Simulation summary

Sn2Au2La [P2_1/m, no. 11] | PET-OMat-S (machine-learned potential) | mean atomic volume: 25.0 Å³ per atom
Al2Ni3AuTi2 [P-4m2, no. 115] | MACE-MPA-0 (machine-learned potential) | formation enthalpy: -0.55 eV/atom
ordered Cd0.5Zn0.5SiAs2 [I-4, no. 82], biaxial ε∥ = +2%, (100) plane | PBEsol+D3 | calculated energy band gap: 0.81 eV
CsC2N2Br [R-3m, no. 166] | DFT-PBEsol (remark: without LO-TO splitting) | highest-frequency Γ mode without LO–TO splitting: 2136 1/cm
Al4Ir2Rh [R-3m, no. 166], in the RhCo2Al4 lattice | DFT-PBEsol | basal-plane ρe-ph at 300 K: 8.241 uOhm cm | c-axis resistivity due to electron-phonon scattering at 300 K: 18.29 uOhm cm | electron-phonon coupling constant λ: 0.357 | mean free path of electrons at 300 K: 12.38 nm
half-Heusler InLiGe | DFT-PBEsol (remark: without LO-TO splitting) | highest-frequency Γ mode without LO–TO splitting: 258 1/cm
Si3C [C2/m], -0.75% biaxial strain in the (001) plane | DFT-PBEsol | minimum optical phonon frequency ω_min at the Γ point (imaginary modes negative): -58.19 1/cm
PdAgO2 [C2/m] | MACE-MPA-0 (machine-learned potential) | formation enthalpy: -0.39 eV/atom
PtTa3N [Pmmm, no. 47] | MACE-MPA-0 (machine-learned potential) | formation enthalpy: -0.70 eV/atom
Al2ZnW [I-4m2, no. 119] | SevenNet-0 (machine-learned potential) | mean atomic volume: 14.7 Å³ per atom
V3Cr2W7 [Immm], +3.6% biaxial strain in the (100) plane | DFT-PBEsol | D(E) averaged from about 0.4 eV below to about 0.4 eV above EF: 0.559 states/eV per atom | strain energy: 46.12 meV/atom | ⟨σ∥⟩ (tension positive): 13.31 GPa
Pb5SrTe6 [C2/m, no. 12], biaxial ε∥ = +3%, (010) plane | DFT (r2SCAN) | calculated smallest direct gap: 1.379 eV
Ru3Sb2 [P-3m1, no. 164] | optB86b-vdW | D(E) averaged from about 0.2 eV below to about 0.2 eV above EF: 0.816 states/eV per atom
orthorhombic nickel germanide, biaxial ε∥ = +0.8%, (010) plane | DFT (r2SCAN) | minimum optical phonon frequency ω_min at the Γ point (imaginary modes negative): 106.0 1/cm
karrooite (MgTi2O5) [Cmcm] | hybrid DFT (HSE06) | mean atomic volume: 11.3 Å³ per atom; vs measured: volume 11.37 Å³/atom (diffraction)
cesium zirconium chloride [P-3m1, no. 164], +1.5% strain along the [1-100] axis, no transverse cell relaxation | HSE12+SOC | calculated energy band gap: 5.48 eV; vs measured: Cs2ZrCl6 (Fm-3m): optical gap 4.77 eV (nanostructure, UV-visible absorption onset)
Zn2InZr [P4/mmm, no. 123] | PET-OMAD-S (machine-learned potential) | formation enthalpy: -0.33 eV/atom
IrLiSe2 [P-3m1, no. 164] | DFT (r2SCAN) (remark: doubtful: two programs disagree under PBEsol) | lattice constant c: 5.770 Å
MgB2C2 [Pnnm, no. 58] | DSH | calculated smallest direct gap: 2.787 eV
SnLa3O [Pm-3m, no. 221], biaxial ε∥ = -0.8%, (001) plane | AM05 | mean atomic volume: 24.6 Å³ per atom
Mo5Lu [P4/mmm, no. 123] | optB88-vdW | D(E) averaged from about 0.2 eV below to about 0.2 eV above EF: 0.788 states/eV per atom
RuTa3 [Fm-3m, no. 225] | DFT (LDA) | mean atomic volume: 15.9 Å³ per atom
PtMgSi [F-43m, no. 216] | MS1 | mean atomic volume: 17.3 Å³ per atom
CuIn4AlS8 [P-42m] | r²SCAN+D3(BJ)-ATM | mean atomic volume: 23.8 Å³ per atom
AlCdIrTi [F-43m, no. 216] | DFT-PBEsol | bulk modulus K: 171 GPa
BiNiLa [F-43m, no. 216] | HISS+SOC | elastic stiffness constant C44: 28.71 GPa | Poisson's ratio νH in the Hill approximation: 0.275 | polycrystalline longitudinal elastic wave velocity vl: 3.855 km s⁻¹ | aggregate shear-wave velocity VS: 2.148 km s⁻¹ | θD from elastic constants: 243.9 K
CuCoW2 [Pmm2, no. 25] | hybrid DFT (HSE06) | mean atomic volume: 13.2 Å³ per atom
NaRb5SOTe [P4mm, no. 99] | HISS | mean atomic volume: 41.8 Å³ per atom
AlInSe3 [C2/m, no. 12], pressure: 6 GPa | r²SCAN+D3(BJ) | a: 12.51 Å | b lattice parameter: 3.779 Å | lattice constant c: 9.810 Å | mass per unit volume: 5.439 g/cm³ | average nearest-neighbour interatomic distance: 2.399 Å | minimum distance from Se to its nearest neighbors: 2.303 Å
Ag5Sr [F-43m, no. 216] | WC | mean atomic volume: 20.1 Å³ per atom; vs measured: Ag5Sr (P6/mmm): volume 21.29 Å³/atom (diffraction)
AuRbClF2 [C2/m, no. 12] | DFT-PBEsol (remark: doubtful) | hole eff. mass (directional harmonic avg.): 2.494 m₀
CdPdMgBa [Cm, no. 8] | MACE-MPA-0 (machine-learned potential) | mean atomic volume: 29.1 Å³ per atom